DFT results

As measured, Sn (Fd-3m) has a C11 of 69 GPa (inelastic neutron scattering), a C12 of 29.3 GPa (gray tin, 300 K) and a C44 of 36.2 GPa (semiconducting form). As measured, Sn (tetragonal, I41/amd) has a shear modulus of 18.4 GPa. As measured, Sn (β, I41/amd) has a Young's modulus of 54 GPa. When α-tin is calculated with r²SCAN, the electronic DOS in a window of about ±0.2 eV centered on the Fermi energy is 0.030 states/eV per atom, the polycrystalline shear modulus in the Voigt-Reuss-Hill approximation is 25.11 GPa, the VRH Young's modulus is 63.06 GPa, the C<sub>11</sub> is 66.73 GPa, the C<sub>12</sub> is 31.18 GPa and the C<sub>44</sub> is 31.65 GPa.
We ran DFT-LDA on GeBi<sub>3</sub>SbTe<sub>7</sub> in #156 (-1.5% biaxial strain in the (0001) plane) (remark: doubtful) and found that its electron effective mass m* is 0.11 m_e.
When Si4C3Ge in Amm2 (+2.4% uniaxial strain along [010]) is calculated with r²SCAN, the maximum distance from Ge to its first-shell neighbors is 2.235 Å and the mean lateral strain ε<sub>lat</sub> is -0.564 %.
We ran PET-OMat-S (machine-learned potential) on Fe<sub>2</sub>BiScO<sub>6</sub> in #146 and found that its incompressibility is 137 GPa.
When In<sub>7</sub>P<sub>3</sub>Sb<sub>4</sub> in #44 is calculated with GGA-PBE, the maximum distance from In to its first-shell neighbors is 2.833 Å.
In experiments on unstrained ZnTe (F-43m), the static permittivity is 10.1. When zinc telluride (ZnTe) (+0.5% biaxial strain in the (110) plane) is calculated with GGA-PBEsol (remark: doubtful), the low-frequency dielectric constant is 11.6.
We ran CHGNet 0.3.0 (machine-learned potential) on NbHf<sub>5</sub>C<sub>3</sub>N<sub>3</sub> in #156 (+1% biaxial strain in the (0001) plane) and found that its volume per atom is 12.0 Å3/atom.
As measured, In0.25Ga0.75As (alloy, F-43m) has a band gap of 1.18 eV (film, strained on GaAs, optical measurement). We ran DFT-LDA on Ga<sub>3</sub>InAs<sub>4</sub> in #160 and found that its calculated energy band gap is 0.00 eV.
When B2NP in P-6m2 is calculated with GLLB-SC, the calculated lowest direct band-gap energy E<sub>dir</sub> is 0.714 eV.
When TaGeSi in Pmc21 is calculated with GGA-PBE, the electronic DOS in a window of about ±0.4 eV centered on the Fermi energy is 0.415 states/eV per atom.
When TiMoRu2 in P4/mmm (+2% uniaxial strain along [001]) is calculated with GGA-PBE, the lattice parameter a is 2.969 Å, the unit-cell parameter c is 6.717 Å, the theoretical density is 9.705 g cm⁻³, the mean distance to the closest neighbouring atom is 2.655 Å, the shortest Mo–neighbor distance in the first coordination shell is 2.759 Å and the maximum distance from Mo to its first-shell neighbors is 3.359 Å.
When VTaTi<sub>2</sub>Si<sub>4</sub> in #25 (+1% biaxial strain in the (001) plane) is calculated with GGA-PBE, the volume per atom is 14.9 Å3/atom.
We ran HSE on GaIn<sub>2</sub>ScN<sub>4</sub> in #156 (at 5 GPa) and found that its calculated lowest direct band-gap energy E<sub>dir</sub> is 1.976 eV.
When CaCdIn10 in P6/mmm is calculated with GGA-PBE, the ΔE<sub>f</sub> is 0.03 eV per atom.
When Mn3Fe3Ga2C2 in P-4m2 is calculated with GGA-PBE, the calculated energy band gap is 0.00 eV.
When Cr<sub>3</sub>ZrN<sub>4</sub> in #166 is calculated with SevenNet-l3i5 (machine-learned potential), the C<sub>44</sub> is 96.42 GPa, the ν<sub>VRH</sub> is 0.372, the aggregate compressional wave velocity V<sub>P</sub> is 7.452 km/s, the aggregate shear-wave velocity V<sub>S</sub> is 3.359 km/s and the elastic Debye temperature θ<sub>D</sub> is 529.6 K.
When PdPtTe2 in Pmmm (+3% uniaxial strain along [001]) is calculated with WC, the electronic DOS in a window of about ±0.2 eV centered on the Fermi energy is 0.246 states/eV per atom and the ⟨v<sub>F</sub>⟩ is 4.514 10⁵ m/s.
When Sn4SSe3 in Cm is calculated with HSE (remark: doubtful: it includes the strain energy of another functional's geometry), the energy relative to the ordered Pm structure is -1.344 meV per atom.
We ran GGA-PBEsol on Ga<sub>3</sub>InCdMgO<sub>8</sub> in #160 and found that its ΔE<sub>f</sub> is -1.91 eV per atom.
When hcp Ge in P63/mmc is calculated with GFN1-xTB (tight binding), the electronic DOS in a window of about ±0.2 eV centered on the Fermi energy is 0.435 states/eV per atom, the ⟨v<sub>F</sub>⟩ is 14.42 10⁵ m/s and the E − E(Pm-3m) is 473.8 meV per atom.
We ran PBE+D3(BJ) on WMoO4 in P-6m2 (-2% biaxial strain in the (0001) plane) and found that its frequency of the lowest Γ-point optical mode (negative values denote imaginary frequencies) is 24.28 1/cm.
We ran GGA-PBE on rock-salt silver(I) chloride (-3% biaxial strain in the (110) plane) and found that its total energy per atom referenced to zero strain is 4.515 meV per atom and its average in-plane stress (σ<sub>xx</sub> + σ<sub>yy</sub>)/2 (tensile > 0) is -0.981 GPa.
We ran r²SCAN on SiGa in #225 and found that its ΔE<sub>f</sub> is 0.39 eV per atom.
We ran MS2 on a free-standing 2D crystal of stannous oxide (SnO) and found that its electron affinity χ is 2.59 eV.